First-principles data

trigonal Li3Ag5 (space group P3m1, #156)
functional: DFT-PBEsol
DOS near EF (about ±0.2 eV): 0.331 states/eV per atom

Ga2SeS, sheet
functional: DFT (LDA)
mean 2D Young's modulus: 81.25 N/m

cubic WP (space group F-43m, #216)
functional: DFT-PBEsol
cell volume per atom: 19.4 Å³/atom
experiment: WP (Pnma): volume = 14.39 Å³/atom (diffraction)

monoclinic CuCo2BiO4 (space group C2/m, #12), at 10 GPa
functional: DFT (LDA)
cell volume per atom: 10.4 Å³/atom

La2MnVO6 (space group R-3)
functional: PET-OMat-S (machine-learned potential)
remark: without LO-TO splitting
top zone-centre optical mode: 636 1/cm

HfZr2SiO8 (space group I-4), at 10 GPa
functional: DFT-PBE
dilatation ΔV/V: -4.249 %

AlSb, -3% biaxial strain in the (001) plane
functional: r2SCAN+rVV10
direction-averaged hole mass mh (harmonic mean): 0.204 m_e
E_strain: 15.39 meV/atom
mean biaxial stress (tension positive): -2.903 GPa
experiment: unstrained AlSb (F-43m): hole mass = 0.4 m_e

monoclinic WGeSiO6 (space group P2, #3)
functional: DFT-PBE
unit-cell edge length a: 4.687 Å
cell parameter along the b axis: 6.453 Å
c lattice constant: 5.338 Å
calculated density: 4.267 g cm⁻³
mean nearest-neighbour (NN) spacing: 1.705 Å
β (conventional cell): 113.5 degrees

W7Mo (space group P-4m2), +1.6% uniaxial strain along [001], other dimensions held
functional: PET-OMAD-S (machine-learned potential)
E_strain: 6.552 meV/atom
uniaxial stress σ (positive in tension): 8.045 GPa

cubic CaF2 (space group Fm-3m, #225)
functional: DFT-PBE
formation energy: -3.93 eV per atom
experiment: formation enthalpy = -290 kcal/mol (298 K)

monoclinic ZrPt3Se8 (space group P2/m, #10), +1.6% biaxial strain in the (001) plane, other dimensions held
functional: PBE+D3(BJ)
mean nearest-neighbour (NN) spacing: 2.562 Å
shortest Zr nearest-neighbour distance: 2.702 Å
longest Zr bond length in the first coordination shell: 2.710 Å

trigonal HfVCN (space group P3m1, #156)
functional: rev-vdW-DF2
average vF: 4.186 10⁵ m/s